Experimentally, BiSCl (Pnma) has a volume of 25.79 Å³/atom (diffraction). At the PBE+D3(BJ) level, demicheleite-(Cl) (BiSCl) (Pnma) shows an average volume per atom of 25 Å³/atom.

Experimentally, In6Se7 (P21) has a volume of 25.55 Å³/atom (diffraction). According to DFT (r2SCAN), In<sub>6</sub>Se<sub>7</sub> (No. 11) has an average volume per atom of 26 Å³/atom.

According to DFT (r2SCAN), Sc<sub>2</sub>Cd<sub>3</sub>SnO<sub>8</sub> (No. 8) has an average volume per atom of 14 Å³/atom.

According to MACE-MPA-0 (machine-learned potential), SiGe (No. 8) (+1.6% biaxial strain in the (010) plane) has an average volume per atom of 22 Å³/atom.

According to MACE-MPA-0 (machine-learned potential), Y2Fe5Ni5 (Amm2) has an average volume per atom of 14 Å³/atom.

According to DFT-PBEsol, cubic GaSb has an average volume per atom of 29 Å³/atom.

According to TPSS, InGaN2 (R3m) has an average volume per atom of 14 Å³/atom.

According to DFT-PBE, ZrTaC<sub>2</sub> (No. 227) has an average volume per atom of 12 Å³/atom.

At the PET-OMat-S (machine-learned potential) level, CaB2PtO6 (R-3) shows an average volume per atom of 11 Å³/atom.

According to PET-OMat-S+D3(BJ) (machine-learned potential), AuInBr<sub>4</sub> (No. 12) has an average volume per atom of 29 Å³/atom.

According to MACE-MPA-0 (machine-learned potential), MnTaPSb (No. 156) (at 2 GPa) has an average volume per atom of 17 Å³/atom.

When BN (F-43m) is measured, the volume is 5.91 Å³/atom (diffraction). At the rVV10 level, rock-salt BN shows an average volume per atom of 6 Å³/atom.

At the SevenNet-l3i5 (machine-learned potential) level, rhombohedral CsGeCl<sub>3</sub> (-0.75% biaxial strain in the (0001) plane) shows an average volume per atom of 34 Å³/atom.

Experimentally, TlBiS2 (R-3m) has a volume of 26.59 Å³/atom (295 K, diffraction). According to RPBE, TlBiS<sub>2</sub> (No. 166) has an average volume per atom of 29 Å³/atom.

When Ge (Fd-3m) is measured, the volume is 22.63 Å³/atom (diffraction). According to r2SCAN+D3(BJ), diamond-cubic Ge has an average volume per atom of 23 Å³/atom.

According to PET-MAD-S 1.6+D3(BJ) (machine-learned potential), Cd<sub>2</sub>STe (No. 160) (+1% uniaxial strain along [1-100]) has an average volume per atom of 30 Å³/atom.

At the PET-OMat-S (machine-learned potential) level, Ge<sub>3</sub>Si<sub>3</sub>N<sub>8</sub> (No. 5) (-1.5% uniaxial strain along [001]) shows an average volume per atom of 11 Å³/atom.

At the GFN1-xTB (tight binding) level, epsilon-CoSi (-3% biaxial strain in the (001) plane) shows an average volume per atom of 11 Å³/atom.

At the DFT (LDA) level, Pb<sub>2</sub>Zn<sub>5</sub>S<sub>6</sub>Se (No. 160) shows an average volume per atom of 22 Å³/atom.

According to DFT (r2SCAN), TiGeSi<sub>2</sub>O<sub>8</sub> (No. 71) (+2% biaxial strain in the (100) plane) has an average volume per atom of 9 Å³/atom.

When unstrained K2Zn6O7 (P42nm) is measured, the volume is 13.20 Å³/atom (diffraction). According to DFT-PBEsol, K<sub>2</sub>Zn<sub>6</sub>O<sub>7</sub> (No. 136) (+1.5% biaxial strain in the (100) plane) has an average volume per atom of 13 Å³/atom.

At the PET-OMat-S (machine-learned potential) level, WMoO<sub>6</sub> (No. 103) (-1% biaxial strain in the (110) plane) shows an average volume per atom of 14 Å³/atom.

According to PET-OMAD-S (machine-learned potential), GeSi3 (P-6m2) (+0.75% biaxial strain in the (11-20) plane) has an average volume per atom of 21 Å³/atom.

At the DFT-PBEsol level, Pb<sub>2</sub>SbI (No. 156) shows an average volume per atom of 40 Å³/atom.